Calculated properties

1. Ti2S3 (R-3, No. 148), Sb at the S position (Sb_S), 1 in 18: DFT-PBEsol ΔE_sub 2.51 eV
2. Zn6CdSe7 (R3m, No. 160): DFT-HSE06 computed largest spacing between adjacent energy levels near the Fermi level 1.952 eV, computed energy separation between the highest filled and lowest empty states 1.952 eV
3. Al2ZnBa2 (Immm, No. 71): DFT-HSE06 computed VBM–CBM gap 0.00 eV
4. Pd2Ta, thin (001)-oriented layer, about 12 Å thick: DFT-HSE06 computed VBM–CBM gap 0.00 eV
5. NbAlO4 (P2/c, No. 13), (001) surface, 4.9 Å film: HSE03 computed E_g (direct) 3.910 eV
6. Al5InSc2N8 (Pm, No. 6), neutral N vacancy defect (Vac_N) (site 4 of 8), 32-atom cell, from the pure elements: SevenNet-l3i5+D3(BJ) (machine-learned potential) E_f 5.76 eV
7. GaIn5P3As3 (Cm, No. 8), neutral interstitial F atom (F_i), 36-atom cell: DFT-HSE06 computed largest spacing between adjacent energy levels near the Fermi level 0.934 eV, computed energy separation between the highest filled and lowest empty states 0.000 eV
8. BeRbI3 (C2/m, No. 12), (001) surface, 6.0 Å film: DFT-HSE06 computed E_g (direct) 5.096 eV
9. TaFe4Zn (F-43m), Zr substituting for Ta, 1 in 4: DFT-r2SCAN ΔE_sub -0.28 eV
10. LiMoOsAl (F-43m), (110) surface, 8.5 Å film: r²SCAN+SOC specific surface energy 2.41 J m⁻²
11. TiSi4C5 (Imm2, No. 44), neutral antisite Si on the Ti sublattice (Si_Ti), 50-atom cell, from the pure elements: DFT-HSE06 E_f -0.59 eV
12. CoAu3Cu2Sn6 (C2/m), (100) surface, 19.4 Å film: HISS work function Φ 4.79 eV
13. HfPdCuIn (F-43m), (110) surface, 13.6 Å film: TM (remark: doubtful: it includes the strain energy of another functional's geometry) specific surface energy 1.92 J m⁻²
14. Pt4CuAl3 (Fmmm): DFT-PBEsol (remark: doubtful: it relaxed to a cell whose proportions differ from the given one's by over 8%; without LO-TO splitting) highest Γ-point phonon frequency 369 cm⁻¹
15. Al3V2 (P4_132, No. 213), (001) surface, 6.6 Å film: DFT-HSE06 (remark: doubtful: it includes the strain energy of another functional's geometry) specific surface energy 1.82 J m⁻²
16. Cu5CoTi6 (Cmm2, No. 35): MACE-MPA-0 (machine-learned potential) average volume per atom 14.3 Å^3/atom
17. InAl3Ga2N6 (P1, No. 1): DFT-r2SCAN density 5.038 g cm⁻³, ⟨d_NN⟩ 1.915 Å, unit-cell edge length a 5.523 Å, unit cell dimension b 5.528 Å, c lattice constant 5.535 Å, average nearest-neighbor distance around Al (CN = 4) 1.901 Å
18. Rh4Al (I4/m): PET-MAD-S 1.6 (machine-learned potential) arithmetic mean of the Voigt and Reuss shear moduli 94.38 GPa, VRH Young's modulus 247.9 GPa, elastic stiffness constant C11 316.4 GPa, elastic stiffness constant C12 178.2 GPa, elastic stiffness constant C13 179.6 GPa, elastic stiffness constant C33 286.1 GPa
19. Al3GaN2P2 (P3m1, No. 156), (11-20) surface, 5.2 Å film: GAM computed VBM–CBM gap 1.43 eV
20. VTi2HfSi8 (P1, No. 1), neutral antisite vanadium on the Si sublattice (next to 2 Hf, 2 Si and 4 Ti), 36-atom cell: DFT-PBEsol DOS within ~0.4 eV of E_F 0.438 states/eV per atom
21. kagome-staircase V2Ni3O8, Al at the vanadium position (Al_V), 1 in 4: DFT-r2SCAN computed largest spacing between adjacent energy levels near the Fermi level 0.701 eV, computed energy separation between the highest filled and lowest empty states 0.046 eV [experiment: undoped V2Ni3O8 (Kagome staircase, commensurate antiferromagnetic state, Cmce): band gap 2.35 eV (single crystal, 1.6 K, optical absorption)]
22. ZrTa2Al4 (I4/mmm), (101) surface, 12.6 Å film: mTASK DOS within ~0.2 eV of E_F 0.418 states/eV per atom
23. SnAu2In2 (P-3m1, No. 164), (10-10) surface, 11.9 Å film: vdW-DF3-opt2 DOS within ~0.2 eV of E_F 0.481 states/eV per atom
24. ZnCd5S3Se3 (P3m1, No. 156): DFT-r2SCAN unit-cell edge length a 4.183 Å, c lattice constant 20.70 Å
25. In2AgNi (Imm2, No. 44), (100) surface, 8.8 Å film: DFT-r2SCAN DOS within ~0.2 eV of E_F 0.428 states/eV per atom
26. gamma-TiAl (P4/mmm): BEEF-vdW DOS within ~0.4 eV of E_F 0.903 states/eV per atom
27. MgRuCoGe (F-43m), neutral Ge-on-Ru antisite, 32-atom cell: DFT-HSE06 DOS within ~0.4 eV of E_F 0.224 states/eV per atom
28. Y3CBi (P4/mbm, No. 127): PET-OMAD-S (machine-learned potential) (remark: doubtful) minimum optical phonon frequency ω_min at the Γ point (imaginary modes negative) 82.80 cm⁻¹
29. Zr2TiAu (P4/mmm): PET-OMAD-S (machine-learned potential) ΔH_f -0.29 eV atom⁻¹
30. Al2AuTi3 (Cmmm, No. 65), (010) surface, 5.9 Å film: DFT-r2SCAN ⟨d_NN⟩ 2.744 Å, z_max − z_min of the slab's atomic positions 3.876 Å, shortest interatomic distance 2.734 Å
31. ZnS (P3m1, No. 156), Ir at the Zn position (Ir_Zn) (site 1 of 8), 12.5% Ir: SCAN computed energy separation between the highest filled and lowest empty states 0.000 eV
32. Sn3Bi2As6 (Cm, No. 8), Al at the Sn position (Al_Sn) (site 3 of 3), 1 in 9: DFT-r2SCAN (remark: doubtful: this method may have relaxed the cell to another structure than the given one) ΔE_sub -0.03 eV